Q: What does PET-OMat-S (machine-learned potential) give for neutral antisite Na on the Ga sublattice in sodium indium gallium iodide NaIn2GaI4 (P2/m) (32-atom cell, μi = μi(pure element))?
A: The formation enthalpy is -1.82 eV.

Q: What does r2SCAN+D3(BJ) give for Sn3NbS7Se (P3m1)?
A: The cell length a is 3.606 Å and the unit-cell parameter c is 24.04 Å.

Q: What does OFR2 give for Nb2Rh2In (I4/mmm)?
A: The computed bandgap energy is 0.00 eV.

Task: estimate the r2SCAN+D3(BJ) result for a 2D slab of BSe (R3m) (4-layer stack).
Answer: computed minimum vertical band gap 3.100 eV

Task: estimate the optB88-vdW result for the Ca-Zn-Sn compound Ca2ZnSn (P4/mmm).
Answer: density of states N(E) averaged over approximately EF ± 0.4 eV 0.418 states/eV per atom

Q: What does HSE06 give for the V-W compound V11W2 (R-3m)?
A: The density of states N(E) averaged over approximately EF ± 0.4 eV is 0.539 states/eV per atom.

Q: What does MS0 give for the strontium chromium fluoride SrCrF6 (R-3m) (remark: doubtful: the run may have ended in a false, metastable or unconverged electronic or spin state)?
A: The computed bandgap energy is 0.00 eV.

Q: What does PET-MAD-S 1.6 (machine-learned potential) give for the Mg-Rh-Au compound Mg8Rh3Au (C2/m)?
A: The Voigt–Reuss–Hill shear modulus is 40.56 GPa, the Young's modulus E in the Hill approximation is 103.5 GPa, the highest phonon frequency at q = 0 for the cell used in the calculation is 345.2 cm^-1, the ΔH_mix relative to Mg2Rh (I4/mmm) and Mg2Au (I4/mmm) is 5.069 meV/atom, the VRH Poisson's ratio is 0.276 and the longitudinal sound velocity vl (polycrystalline) is 4.805 km/s.

Q: What does r2SCAN give for ordered BaIn3.5Al0.5 (P-4m2)?
A: The density of states N(E) averaged over approximately EF ± 0.4 eV is 0.273 states/eV per atom.

Task: estimate the PET-OMAD-S (machine-learned potential) result for NbSn2Se3S3 (Cm) (remark: doubtful: it includes the strain energy of another functional's geometry).
Answer: ΔH_mix relative to NbSn2S6 (C2/m) and NbSn2Se6 (C2/m) -4.276 meV/atom

Task: estimate the vdW-DF-C09 result for the (110) surface of VAgAl2 (P4/mmm) (9.7 Å film).
Answer: vacuum work function 4.22 eV

Task: estimate the MS-B86bl result for D03 GaFe3 (Fm-3m).
Answer: density of states N(E) averaged over approximately EF ± 0.4 eV 0.883 states/eV per atom, spin polarization around the Fermi energy -43.69 % and maximum local spin moment 2.346 μB
Measurements on it find an ordered moment of 1.7 μB (for Fe).

Task: estimate the PBEsol+DMFT result for AlNi5SeS (Cmcm).
Answer: largest long-lived d-shell local moment in the paramagnetic state 0.082 μB, maximum equal-time d-shell moment 1.026 μB and QP mass enhancement 1.378

Q: What does r2SCAN give for the (11-20) surface of MnNiSn (P63/mmc) (8.6 Å film)?
A: The net magnetization is 1.42 Bohr magnetons per atom.

Task: estimate the r2SCAN result for the cesium lithium chromium bromide Cs2LiCrBr6 (P-3m1).
Answer: net magnetization 0.30 Bohr magnetons per atom

Task: estimate the M06-SX result for As at the Zn position (site 1 of 8) in zinc sulfide ZnS (P3m1) (1 of 24 replaced).
Answer: computed widest band gap in the vicinity of the Fermi level 1.398 eV, total spin moment per cell 1 μB and maximum local spin moment 0.337 μB
In experiments on undoped ZnS (sphalerite, F-43m), the band gap is 3.54 eV (298 K).